With PET-OMat-S (machine-learned potential), we obtain for CuInSn (P42/mmc) an average volume per atom of 22.2 A^3/atom.
With WC, we obtain for Li6SbO5I (F-43m) an average volume per atom of 13.1 A^3/atom.
As measured, ZrS (P4/nmm) has a volume of 19.88 Å³/atom (diffraction). Calculations on WC-type ZrS (P-6m2) with r2SCAN yield an average volume per atom of 17.9 A^3/atom.
Calculations on Al2Ga2BSb5 (R3m) with r2SCAN yield an average volume per atom of 27.0 A^3/atom.
Calculations on Cd5PbSSe5 (R3) with r2SCAN yield an average volume per atom of 29.8 A^3/atom.
Calculations on Rh3CuSc2Si4 (C222) with r2SCAN yield an average volume per atom of 15.2 A^3/atom.
With WC, we obtain for molybdenum borocarbide (Mo2BC) (Amm2) an average volume per atom of 9.9 A^3/atom.
In the lab, Ge2N2O (Cmc21) shows a volume of 13.68 Å³/atom (diffraction). With PET-OMAD-S (machine-learned potential), we obtain for Ge2N2O (I4/mmm) an average volume per atom of 13.2 A^3/atom.
Calculations on ZnHg3Se4 (I-42m) with r2SCAN yield an average volume per atom of 27.6 A^3/atom.
With PBEsol, we obtain for GaAl3N3As (Pm) (-0.8% uniaxial strain along [100]) an average volume per atom of 13.1 A^3/atom.
Calculations on ZnLiCsO2 (I-4m2) with rSCAN yield an average volume per atom of 15.2 A^3/atom.
With r2SCAN, we obtain for Ta3W2V (P4/mmm) an average volume per atom of 16.5 A^3/atom.
With BEEF-vdW, we obtain for Ti3Zr3Ge2P (P-62m) an average volume per atom of 17.6 A^3/atom.
Measurements on unstrained As2Te3 (C2/m) find a volume of 28.45 Å³/atom (diffraction). With r2SCAN+D3(BJ), we obtain for α-arsenic telluride (-3% uniaxial strain along [001]) an average volume per atom of 28.6 A^3/atom.
With r2SCAN, we obtain for TaZrHfN3 (C2/c) an average volume per atom of 11.4 A^3/atom.
With PBEsol, we obtain for YMoO3 (Pnma) (+1.2% uniaxial strain along [001]) (remark: not the ground state; doubtful) an average volume per atom of 11.6 A^3/atom.